monoclinic erbium lutetium chloride (ErLuCl6) (C2) by r2SCAN+rVV10 → atomic volume 29 Å3/atom
defect chalcopyrite cadmium gallium selenide by r2SCAN+rVV10 → atomic volume 26 Å3/atom [observed: volume 25.28 Å³/atom (diffraction)]
hexagonal Laves phase Co3Mn2Ge by DFT-r2SCAN → atomic volume 13 Å3/atom
Cs2ZnCl4 (Pnma) by DFT-r2SCAN → atomic volume 34 Å3/atom
cubic intermetallic LiTiPtAl (F-43m) by r2SCAN+rVV10 → atomic volume 14 Å3/atom
Heusler GaHfCo2 by DFT-r2SCAN → atomic volume 14 Å3/atom
monoclinic CdSrP2O7 (P21/c) by DFT-r2SCAN → atomic volume 14 Å3/atom
hexagonal intermetallic NdZnGa (P63mc) by DFT-PBEsol → atomic volume 21 Å3/atom
BaLuPt (P4/nmm) by r2SCAN+rVV10 → atomic volume 29 Å3/atom
tetragonal potassium copper sulfide (KCu4S3) (P4/mmm) by DFT-PBE → atomic volume 18 Å3/atom
monoclinic lithium stannate (C2/m) by DFT-r2SCAN → atomic volume 10 Å3/atom
rhombohedral lanthanum zinc nickel oxide (La2ZnNiO6) (R-3) by r2SCAN+U → atomic volume 12 Å3/atom
monoclinic In2ZnO2Cl4 (C2/m) by vdW-DF-cx → atomic volume 20 Å3/atom
monoclinic sodium mercury cadmium chloride (Na8HgCd3Cl16) (Pm) by DFT-r2SCAN → atomic volume 24 Å3/atom
rhombohedral potassium titanium fluoride (K3TiF7) (R-3m) by DFT-r2SCAN → atomic volume 17 Å3/atom
inverse perovskite PbBa3O by DFT-r2SCAN → atomic volume 33 Å3/atom [observed: volume 32.54 Å³/atom (diffraction)]